When the neutral V_Zr defect (next to 1 Hf, 12 Zn and 3 Zr) in HfZr2NbZn8 [#8] (36-atom supercell) is calculated with DFT-PBEsol, the electronic density of states near the Fermi level (within about 0.4 eV) is 0.806 states/eV per atom.

When the neutral V_Y defect (site 1 of 2) in Y4SnC2Bi [#187] (32-atom supercell) is calculated with DFT-r2SCAN, the electronic density of states near the Fermi level (within about 0.4 eV) is 0.411 states/eV per atom.

We ran vdW-DF2 on a neutral Zn vacancy (next to 1 Hf, 1 Ni and 12 Zn) in HfNiZn11 [P-1] (26-atom cell) and found that its electronic density of states near the Fermi level (within about 0.4 eV) is 0.369 states/eV per atom.

We ran DFT-PBEsol on the Ga_Sn defect (site 4 of 5) in ordered Sn0.4375Ge0.125Si0.4375 [#3] (1 out of 14) and found that its electronic density of states near the Fermi level (within about 0.4 eV) is 0.159 states/eV per atom.

We ran rev-vdW-DF2 on the neutral V_Al defect in LaIrAl [#62] (24-atom supercell) and found that its electronic density of states near the Fermi level (within about 0.4 eV) is 0.623 states/eV per atom.

When the Si_C defect (next to 2 Ta, 1 W and 3 Zr) in Zr3Ta2WC6 [#1] (1 out of 18) is calculated with SCAN+rVV10, the electronic density of states near the Fermi level (within about 0.4 eV) is 0.292 states/eV per atom.

We ran DFT-r2SCAN on the Au_Ge defect in Mn3Ge [#221] (1 out of 8) and found that its electronic density of states near the Fermi level (within about 0.4 eV) is 0.769 states/eV per atom, its electron spin polarization in an energy window around EF is -40.70 %, its net spin magnetization integrated over the cell is 78.99 Bohr magnetons and its largest atomic spin magnetic moment is 3.489 Bohr magnetons.

When Ni2CuS6 [C2/m] is calculated with HSE06+D3(BJ), the electronic density of states near the Fermi level (within about 0.4 eV) is 0.214 states/eV per atom.

When CoIn2 [#70] is calculated with DFT-HSE06, the electronic density of states near the Fermi level (within about 0.4 eV) is 0.464 states/eV per atom.

We ran DFT-HSE06 on the Ge_Ni defect in L12 Ni3Sn [#221] (1 out of 24) and found that its electronic density of states near the Fermi level (within about 0.4 eV) is 0.345 states/eV per atom.

When Ti [P6/mmm] is calculated with DFT-PBEsol, the electronic density of states near the Fermi level (within about 0.4 eV) is 1.150 states/eV per atom.

When the neutral V_Fe defect (site 2 of 2) in MnFe6Ga [#187] (24-atom supercell) is calculated with MGGAC, the electronic density of states near the Fermi level (within about 0.4 eV) is 0.664 states/eV per atom, the electron spin polarization in an energy window around EF is -51.15 %, the net spin magnetization integrated over the cell is 58.34 Bohr magnetons and the largest atomic spin magnetic moment is 3.923 Bohr magnetons.

We ran DFT-PBEsol on TiCoAgAl [#99] and found that its electronic density of states near the Fermi level (within about 0.4 eV) is 0.860 states/eV per atom.

We ran DFT-r2SCAN on La3ScO [#221] and found that its electronic density of states near the Fermi level (within about 0.4 eV) is 0.941 states/eV per atom.

When the Re_In defect in indium monobismuthide [#129] (12.5% Re-doped) is calculated with optPBE-vdW, the electronic density of states near the Fermi level (within about 0.4 eV) is 0.649 states/eV per atom.

We ran DFT-PBEsol on the neutral Mg_i defect in Mg3CuAl3Ge2 [#157] (27-atom supercell) and found that its electronic density of states near the Fermi level (within about 0.4 eV) is 0.278 states/eV per atom.

When the Pb_Ga defect (site 3 of 3) in Ba2MgGa4Al3 [#21] (1 out of 12) is calculated with r2SCAN+rVV10+SOC, the electronic density of states near the Fermi level (within about 0.4 eV) is 0.274 states/eV per atom.

We ran DFT-PBEsol on the Lu_Ba defect (9-fold site) in Ba5V5O14 [#164] (1 out of 5) and found that its electronic density of states near the Fermi level (within about 0.4 eV) is 0.388 states/eV per atom, its electron spin polarization in an energy window around EF is 39.51 %, its net spin magnetization integrated over the cell is 5.382 Bohr magnetons and its largest atomic spin magnetic moment is 1.551 Bohr magnetons.

When Hf4NiSn [#124] is calculated with DFT-r2SCAN, the electronic density of states near the Fermi level (within about 0.4 eV) is 0.996 states/eV per atom.

When Mg substituting for In (6-fold site) in Sr2In [P31m] (1 in 9) is calculated with DFT-HSE06 (remark: doubtful: it relaxed to a cell whose proportions differ from the given one's by over 8%), the electronic density of states near the Fermi level (within about 0.4 eV) is 0.741 states/eV per atom.

When a neutral Ga vacancy (site 3 of 3) in Sr2PtPd3Ga4 [P-4m2] (30-atom cell) is calculated with OFR2, the electronic density of states near the Fermi level (within about 0.4 eV) is 0.462 states/eV per atom.

We ran DFT-PBEsol on the Si_As defect in Y8ZnAs3Te4 [#166] (1 out of 6) and found that its electronic density of states near the Fermi level (within about 0.4 eV) is 0.435 states/eV per atom.

When the neutral V_Ba defect in BaMnRhP2 [#119] (25-atom supercell) is calculated with DFT-PBEsol, the electronic density of states near the Fermi level (within about 0.4 eV) is 0.656 states/eV per atom.

When a neutral Pd-on-P antisite in MgPd3P [P-1] (30-atom cell) is calculated with DFT-HSE06, the electronic density of states near the Fermi level (within about 0.4 eV) is 0.312 states/eV per atom.

When Ta4Pt4Si3Ge [#8] is calculated with DFT-r2SCAN, the electronic density of states near the Fermi level (within about 0.4 eV) is 0.309 states/eV per atom, the shear modulus (VRH average) is 85.91 GPa, the isotropic Young's modulus in the Voigt–Reuss–Hill (VRH) scheme is 226.2 GPa, the formation energy referenced to the P21/m phases of TaPtGe and TaPtSi is 5.499 meV per atom, the Poisson's ratio from the Hill-averaged bulk and shear moduli is 0.316 and the polycrystalline P-wave velocity is 4.660 km s⁻¹.

When a neutral Pd vacancy (next to 6 Ag, 4 Pd and 2 Sn) in Pd6Ag5Sn [P2/m] (24-atom cell) is calculated with DFT-HSE06, the electronic density of states near the Fermi level (within about 0.4 eV) is 0.219 states/eV per atom.

We ran DFT-PBEsol on the neutral V_Ba defect (site 1 of 2) in Ba4AgGe [#15] (24-atom supercell) and found that its electronic density of states near the Fermi level (within about 0.4 eV) is 0.960 states/eV per atom.

When Sr2CaAu [#62] is calculated with optB86b-vdW, the electronic density of states near the Fermi level (within about 0.4 eV) is 0.936 states/eV per atom.

We ran EV93 on orthorhombic lanthanum vanadium trioxide (remark: not the ground state) and found that its electronic density of states near the Fermi level (within about 0.4 eV) is 0.467 states/eV per atom, its electron spin polarization in an energy window around EF is 99.39 % and its largest atomic spin magnetic moment is 1.788 Bohr magnetons. Experimentally, it has an ordered moment of 1.3 μB (distorted perovskite, for V, neutron scattering).

We ran TM on Ca5Ir3O12 [#189] and found that its electronic density of states near the Fermi level (within about 0.4 eV) is 0.532 states/eV per atom.

When the neutral V_Pt defect (12-fold site) in Ba2CaPt7B2 [#12] (36-atom supercell) is calculated with r2SCAN+SOC, the electronic density of states near the Fermi level (within about 0.4 eV) is 0.263 states/eV per atom.

When a neutral Pt vacancy in Y4PtAl3 [Pmm2] (32-atom cell) is calculated with r2SCAN+D3(BJ)-ATM+SOC, the electronic density of states near the Fermi level (within about 0.4 eV) is 0.803 states/eV per atom.